Within DFT (LDA), the magnesium gold bismuth antimonide Mg₄AuBi₂Sb₃ (space group Pm, #6) ([100] axis strained uniaxially by +2.4%) is found to have a density of electronic states g(E) within roughly 0.2 eV on either side of the Fermi level of 0.095 states/eV per atom. Within DFT-PBEsol, intermetallic IrRhCo₂ (space group R3̄m, #166) is found to have a density of electronic states g(E) within roughly 0.2 eV on either side of the Fermi level of 1.440 states/eV per atom, a Fermi-surface average of vF of 3.534 10⁵ m/s, a spin polarisation near the Fermi level of -11.71 % and a maximum atom-resolved spin moment of 1.511 μB. intermetallic FeCoPtNi (space group Pmmm, #47) ((001) in-plane biaxial strain of -1.6%) was studied in PW91, where its density of electronic states g(E) within roughly 0.2 eV on either side of the Fermi level equals 0.661 states/eV per atom, its Fermi-surface average of vF equals 3.574 10⁵ m/s, its spin polarisation near the Fermi level equals -40.53 %, its maximum atom-resolved spin moment equals 2.910 μB, its strain energy Es equals 5.703 meV per atom and its average of the two in-plane principal stresses (tension taken as positive) equals -5.716 GPa. Within DFT-PBEsol, the palladium nickel silicide PdNiSi₂ (space group Pmc2₁, #26) (under uniaxial strain of -2.4% in the [100] direction, other dimensions fixed) is found to have a density of electronic states g(E) within roughly 0.2 eV on either side of the Fermi level of 0.279 states/eV per atom and a stress along the uniaxial loading direction (positive for tension) of -5.452 GPa. TaGa3 (space group I4/mmm) (+2% biaxial strain in the (001) plane, other dimensions held) was studied in DFT (LDA), where its density of electronic states g(E) within roughly 0.2 eV on either side of the Fermi level equals 0.216 states/eV per atom, its strain energy Es equals 13.43 meV per atom and its average of the two in-plane principal stresses (tension taken as positive) equals 6.961 GPa. Within DFT-PBE, Mn3SnN (space group Pm-3m) (on the lattice of Mn3GaN) is found to have a density of electronic states g(E) within roughly 0.2 eV on either side of the Fermi level of 0.792 states/eV per atom, a spin polarisation near the Fermi level of -31.11 % and a maximum atom-resolved spin moment of 0.820 μB. Measurements on unstrained Mn3SnN (T1 tetragonal (c/a > 1)) find an ordered moment of 3.5 μB (for Mn, Mn(III) site, approximate, preliminary data, neutron diffraction). NbMoS4 (space group P-6m2) was studied in DFT-PBE, where its density of electronic states g(E) within roughly 0.2 eV on either side of the Fermi level equals 0.433 states/eV per atom. intermetallic Fe₂Co₅Ni (space group P4/mmm, #123) ([001] axis strained uniaxially by +2%) was studied in MS2, where its density of electronic states g(E) within roughly 0.2 eV on either side of the Fermi level equals 0.793 states/eV per atom, its spin polarisation near the Fermi level equals -56.63 % and its maximum atom-resolved spin moment equals 2.637 μB. Within DFT (r2SCAN), HfTaNb2N4 (space group P2/m) (at 5 GPa) is found to have a density of electronic states g(E) within roughly 0.2 eV on either side of the Fermi level of 0.374 states/eV per atom. the strontium manganese oxide Sr₂Mn₂O₅ (space group P4/mmm, #123) (ferromagnetic (100) sheets with alternating magnetization) was studied in LAK, where its density of electronic states g(E) within roughly 0.2 eV on either side of the Fermi level equals 0.098 states/eV per atom and its maximum atom-resolved spin moment equals 3.146 μB. When Sr2Mn2O5 (Pbam) is measured, the ordered moment is 3.44 μB (for Mn, at 20 K, by neutron diffraction, on a powder). Within DFT (LDA), Ta3VC4 (space group Pmmm) (on the lattice of Ta3NbC4) is found to have a density of electronic states g(E) within roughly 0.2 eV on either side of the Fermi level of 0.405 states/eV per atom. SnSi3C2Ge2 (space group Pmm2) was studied in DFT (LDA), where its density of electronic states g(E) within roughly 0.2 eV on either side of the Fermi level equals 0.276 states/eV per atom. intermetallic In₂PtBi₂ (space group C2/c, #15) (+3.6% biaxial strain parallel to (001), zero out-of-plane strain) was studied in DFT-PBE (remark: doubtful), where its density of electronic states g(E) within roughly 0.2 eV on either side of the Fermi level equals 0.537 states/eV per atom. the zirconium molybdenum silicide Zr₃Mo₃Si₂ (space group R32, #155) was studied in DFT (LDA), where its density of electronic states g(E) within roughly 0.2 eV on either side of the Fermi level equals 1.067 states/eV per atom. the platinum palladium silicide PtPdSi₂ (space group Pmn2₁, #31) (-3% biaxial strain parallel to (001), zero out-of-plane strain) was studied in DFT (LDA), where its density of electronic states g(E) within roughly 0.2 eV on either side of the Fermi level equals 0.226 states/eV per atom, its strain energy Es equals 37.61 meV per atom and its average of the two in-plane principal stresses (tension taken as positive) equals -14.85 GPa. Within DFT (r2SCAN), intermetallic Pt₂AuSn (space group Fm3̄m, #225) is found to have a density of electronic states g(E) within roughly 0.2 eV on either side of the Fermi level of 0.414 states/eV per atom and a Fermi-surface average of vF of 9.567 10⁵ m/s. SrWO3 (space group Pm-3m) was studied in MS2, where its density of electronic states g(E) within roughly 0.2 eV on either side of the Fermi level equals 0.328 states/eV per atom. intermetallic LaAg (space group Pm3̄m, #221) (at the lattice parameters of ScAg) was studied in DFT-PBEsol, where its density of electronic states g(E) within roughly 0.2 eV on either side of the Fermi level equals 0.966 states/eV per atom, its Fermi-surface average of vF equals 5.974 10⁵ m/s, its elastic stiffness constant C11 equals 162.1 GPa, its elastic stiffness constant C12 equals 204.3 GPa, its elastic stiffness constant C44 equals 59.87 GPa and its isotropically averaged Drude plasma energy equals 7.506 eV. Within rev-vdW-DF2, SnCdSSe (space group Pm, #6) ((001) in-plane biaxial strain of +3%) is found to have a density of electronic states g(E) within roughly 0.2 eV on either side of the Fermi level of 0.039 states/eV per atom, a strain energy Es of 4.638 meV per atom and an average of the two in-plane principal stresses (tension taken as positive) of 0.942 GPa. Within DFT (r2SCAN), Ga₄N₃Sb (space group Amm2, #38) (remark: doubtful) is found to have a density of electronic states g(E) within roughly 0.2 eV on either side of the Fermi level of 0.150 states/eV per atom. ordered Zr₀.₂Hf₀.₈N (space group I4/mmm, #139) was studied in DFT (LDA), where its density of electronic states g(E) within roughly 0.2 eV on either side of the Fermi level equals 0.300 states/eV per atom. Within optB88-vdW, BaLaFe2O6 (space group Fm-3m) (spins alternating (111) planes) is found to have a density of electronic states g(E) within roughly 0.2 eV on either side of the Fermi level of 0.295 states/eV per atom and a maximum atom-resolved spin moment of 3.154 μB. intermetallic NiAgCu₂ (space group I4̄m2, #119) ([110] axis strained uniaxially by +1.2%) was studied in DFT-PBEsol, where its density of electronic states g(E) within roughly 0.2 eV on either side of the Fermi level equals 0.468 states/eV per atom, its Fermi-surface average of vF equals 5.773 10⁵ m/s, its strain energy Es equals 0.738 meV per atom and its stress along the uniaxial loading direction (positive for tension) equals 1.503 GPa. intermetallic Fe₂Co₃Ni₃ (space group P4mm, #99) (under uniaxial strain of -2.25% in the [110] direction, other dimensions fixed) was studied in DFT-PBEsol, where its density of electronic states g(E) within roughly 0.2 eV on either side of the Fermi level equals 0.812 states/eV per atom, its spin polarisation near the Fermi level equals -51.59 %, its maximum atom-resolved spin moment equals 2.634 μB and its stress along the uniaxial loading direction (positive for tension) equals -9.899 GPa. VTaSi2 (space group Pmmm) (at 10 GPa) was studied in DFT (LDA), where its density of electronic states g(E) within roughly 0.2 eV on either side of the Fermi level equals 0.584 states/eV per atom. HfW2MoN2 (space group P4mm) was studied in DFT-PBE, where its density of electronic states g(E) within roughly 0.2 eV on either side of the Fermi level equals 0.317 states/eV per atom. MnFe3 (space group P4/mmm) (+3% biaxial strain in the (100) plane) was studied in DFT (r2SCAN), where its density of electronic states g(E) within roughly 0.2 eV on either side of the Fermi level equals 0.622 states/eV per atom, its Fermi-surface average of vF equals 3.193 10⁵ m/s, its spin polarisation near the Fermi level equals 21.24 % and its maximum atom-resolved spin moment equals 2.617 μB. Within DFT-PBE, the cobalt gold germanide CoAuGe₂ (space group Pmn2₁, #31) ([100] axis strained uniaxially by -4.5%) is found to have a density of electronic states g(E) within roughly 0.2 eV on either side of the Fermi level of 0.405 states/eV per atom, a strain energy Es of 5.812 meV per atom and a stress along the uniaxial loading direction (positive for tension) of -2.158 GPa. Within LAK, ZrAgTeSe (space group R3m) (at 8 GPa) is found to have a density of electronic states g(E) within roughly 0.2 eV on either side of the Fermi level of 0.520 states/eV per atom and a Fermi-surface average of vF of 4.537 10⁵ m/s. the tungsten niobium carbide WNbC (space group P3m1, #156) was studied in DFT (r2SCAN), where its density of electronic states g(E) within roughly 0.2 eV on either side of the Fermi level equals 0.350 states/eV per atom and its Fermi-surface average of vF equals 6.581 10⁵ m/s. the rhenium boride Re₃B (space group Cmcm, #63) was studied in DFT (r2SCAN), where its density of electronic states g(E) within roughly 0.2 eV on either side of the Fermi level equals 0.547 states/eV per atom. Within DFT (LDA), HgInSSe (space group P6̄m2, #187) is found to have a density of electronic states g(E) within roughly 0.2 eV on either side of the Fermi level of 0.265 states/eV per atom and a Fermi-surface average of vF of 7.585 10⁵ m/s.